Computed values

[DFT-PBEsol] ZrNbN2 (space group P-6m2): minimum optical phonon frequency ω_min at the Γ point (imaginary modes negative) = 163.9 1/cm
[DFT-PBEsol] rhombohedral lithium tantalum niobium oxide Li₂TaNbO₆ (space group R-3), -1% biaxial strain parallel to (0001): theoretical minimum direct energy gap = 3.050 eV
[CHGNet 0.3.0 (machine-learned potential)] monoclinic IrCoCu₄Al₆ intermetallic (space group P2/m), 8 GPa: atomic volume = 13.1 Å³/atom
[GW (G0W0 from PBEsol)] rutile GeO₂ (space group P4₂/mnm), applied [100]–[001] shear of +6.75%: theoretical minimum direct energy gap = 3.642 eV; vs experiment: unstrained GeO2 (rutile, P42/mnm): optical gap 5.35 eV (direct-allowed transition)
[vdW-DF-C09] tetragonal chromium niobium oxide CrNbO₄ (space group I-4m2): enthalpy of formation = -2.49 eV atom⁻¹
[DFT-r2SCAN] hexagonal platinum germanide Pt₂Ge (space group P6₃/mmc): N(E) within ~0.2 eV of EF = 0.447 states/eV per atom
[PET-OMat-S (machine-learned potential)] tetragonal chromium titanium zirconium nitride CrTi₃ZrN₅ (space group I4mm): atomic volume = 10.1 Å³/atom
[PET-MAD-S 1.6 (machine-learned potential)] tetragonal sodium indium sulfide NaInS₂ (space group I-42d): G_Hill = 9.23 GPa, isotropic Young's modulus in the Voigt–Reuss–Hill (VRH) scheme = 25.28 GPa, Poisson's ratio (Hill) = 0.369, longitudinal wave speed cL in a polycrystal = 3.747 km/s, vt (polycrystal) = 1.707 km/s, Debye temperature ΘD from the average sound velocity = 192.3 K
[DFT-PBE] half-Heusler ZrCoSb (space group F-43m): theoretical energy gap = 1.07 eV
[DFT-PBEsol] cubic GeNiSi (space group F-43m), +2% biaxial strain parallel to (001): N(E) within ~0.2 eV of EF = 0.334 states/eV per atom, average electron speed at the Fermi level = 7.487 10⁵ m/s, total energy per atom referenced to zero strain = 5.398 meV atom⁻¹, mean in-plane stress σ∥ (positive = tensile) = 2.996 GPa
[DFT-PBE] hcp Y: N(E) within ~0.2 eV of EF = 1.981 states/eV per atom
[rev-vdW-DF2] orthorhombic IF₃ (space group Cmc2₁), applied [001]–[010] shear of +4.5%: hole effective mass (harmonic mean over directions) = 1.447 mₑ, total energy per atom referenced to zero strain = 0.980 meV atom⁻¹, shear stress component = 0.387 GPa
[DFT-r2SCAN] L12 AuCu3 (space group Pm-3m), on the lattice of PdCu3: compression modulus = 205 GPa; vs experiment: unstrained AuCu3 (Pm-3m): bulk modulus 152 GPa
[DFT-PBE] tetragonal CrTeMo₂O₁₂ (space group I4mm): atomic volume = 15.0 Å³/atom
[DFT-PBEsol] trigonal InAuPdSn intermetallic (space group P3m1), at the lattice parameters of InAuNiSn: ρ0λ within the basal plane = 7.669 10⁻¹⁶ Ω m², product of resistivity and electron mean free path along the c direction = 15.66 10⁻¹⁶ Ω m²
[DFT-PBE] rhombohedral Sb (space group R-3m), uniaxial [11-20] strain of -1% (remark: without LO-TO splitting): highest optical phonon frequency at Γ = 152 1/cm; vs experiment: unstrained Sb (R-3m): highest zone-centre phonon 155.8 cm⁻¹ (single crystal, 7 K, femtosecond pump-probe reflectivity)
[SevenNet-0 (machine-learned potential)] monoclinic Fe₂Co₃PtNi₆ intermetallic (space group Pm), +2% biaxial strain parallel to (010): atomic volume = 11.4 Å³/atom
[DFT-PBEsol] L12 TiAl3 (space group Pm-3m): atomic volume = 15.4 Å³/atom
[DFT-r2SCAN] Cd2HgZnTe4 (space group Cm) (remark: doubtful: it includes the strain energy of another functional's geometry): enthalpy of formation = -0.37 eV atom⁻¹
[HSE06@PBE] orthorhombic ordered AgI₀.₅Br₀.₅ (space group Imma): theoretical energy gap = 1.74 eV
[DFT-PBE] MnO (space group R-3m): highest Γ-point phonon frequency of the simulation cell = 425.1 1/cm, highest spin magnetic moment among all atomic sites = 4.043 μ_B; vs experiment: ordered moment 4.7 μB (NaCl type, rhombohedrally distorted, for Mn)
[PET-OMAD-S (machine-learned potential)] monoclinic GaB₄As₅ (space group Cm) (remark: without LO-TO splitting): highest optical phonon frequency at Γ = 666 1/cm
[WC] WZrSeTe3 (space group P3m1), -1.5% uniaxial strain along [1-100]: N(E) within ~0.2 eV of EF = 0.358 states/eV per atom
[DFT-PBEsol] trigonal tantalum niobium carbide TaNbC (space group P3m1), +1.5% biaxial strain parallel to (0001): N(E) within ~0.2 eV of EF = 0.329 states/eV per atom, total energy per atom referenced to zero strain = 10.05 meV atom⁻¹, mean in-plane stress σ∥ (positive = tensile) = 7.723 GPa
[PET-OMat-S (machine-learned potential)] rhombohedral cobalt nickel silicide Co₃Ni₂Si₁₀ (space group R-3m), uniaxial [1-100] strain of -1%: total energy per atom referenced to zero strain = 0.658 meV atom⁻¹, uniaxial stress σ (positive in tension) = -1.682 GPa
[DFT-PBEsol] hexagonal Ti₂NBr (space group P-6m2), -1% biaxial strain parallel to (0001): minimum optical phonon frequency ω_min at the Γ point (imaginary modes negative) = 166.1 1/cm
[DFT-PBE] rhombohedral palladium cobalt silicide PdCoSi₄ (space group R-3m): enthalpy of formation = -0.33 eV atom⁻¹
[DFT-PBE] cubic CsPbF3 (space group Pm-3m), at 2 GPa: unit-cell parameter a = 4.825 angstrom, crystallographic density Dx = 5.870 g/cm³, avg. NN distance rNN = 2.612 angstrom, average distance from the F site to its 2 nearest neighbors = 2.413 angstrom; vs experiment: CsPbF3 (Pm-3m) at ambient pressure: density 6 g/cm³; CsPbF3 (perovskite, Pm-3m) at ambient pressure: a = 4.81 Å (high-temperature form)
[SCAN] orthorhombic manganese zinc oxide MnZnO₂ (space group Pmc2₁): highest spin magnetic moment among all atomic sites = 4.472 μ_B
[DFT-r2SCAN] tetragonal TiWAl₆ intermetallic (space group P4/mmm): elastic stiffness coefficient c33 = 288.8 GPa, elastic stiffness coefficient c44 = 113.8 GPa, Poisson's ratio (Hill) = 0.192, longitudinal wave speed cL in a polycrystal = 7.185 km/s, vt (polycrystal) = 4.435 km/s, Debye temperature ΘD from the average sound velocity = 588.9 K
[DFT-PBEsol] Si4C3Ge (space group P63mc) (remark: doubtful: it includes the strain energy of another functional's geometry): enthalpy of formation = 0.06 eV atom⁻¹
[Vashishta (force field)] SiO2 (space group P6222), -3% biaxial strain in the (10-10) plane: atomic volume = 12.8 Å³/atom; vs experiment: unstrained SiO2 (P6222): volume 13.23 Å³/atom (diffraction)